Computed values

[DFT (PBE)] tetragonal SnSi3 in P-4m2, (110) plane strained biaxially by +2%: length of lattice vector a = 4.071 Å, c-axis lattice parameter = 5.906 Å, D_calc = 3.445 g/cm³, mean nearest-neighbor separation = 2.475 Å, shortest Sn nearest-neighbour distance = 2.603 Å, maximum distance from Sn to its first-shell neighbors = 2.603 Å
[DFT (PBEsol)] tetragonal TiMoRu2 in P4/mmm, with the lattice vectors of TiNbRu2: average DOS within approximately ±0.2 eV of the Fermi level = 0.873 states/eV per atom, avg. Fermi velocity vF = 3.399 10⁵ m/s
[DFT (LDA)] AuAlOSe in Pmm2 (remark: doubtful: it includes the strain energy of another functional's geometry): enthalpy of formation = -0.95 eV/atom
[PET-OMat-S+D3(BJ) (machine-learned potential)] Cs2MnS2 in Ibam, -2% uniaxial strain along [001]: mean atomic volume = 32.0 Å^3/atom; vs lab value: unstrained Cs2MnS2 (Ibam): volume = 33.54 Å³/atom (diffraction)
[hybrid DFT (HSE06)] trigonal Al3PAs2 in P3m1, under biaxial strain of +2.4% in the (0001) plane, other dimensions fixed: theoretical lowest direct bandgap = 2.579 eV
[DFT (PBE)] monoclinic MgSnSi2O7 in C2: lowest zone-center optical phonon frequency (negative if imaginary) = 98.85 cm⁻¹
[DFT (PBEsol)] NbSi3C2Ge2 in Amm2, at 2.5 GPa: maximum distance from Ge to its first-shell neighbors = 2.550 Å, volume change = -1.949 %
[AM05] hexagonal Hf3Co3GeSi2 in P-6: average DOS within approximately ±0.2 eV of the Fermi level = 0.671 states/eV per atom